Benchmark for C3H9Cl3GaSb (Pnma)

Volume: calculated: r2SCAN+rVV10 14.03 Å³/atom | lab: 14.47 Å³/atom (173 K, diffraction)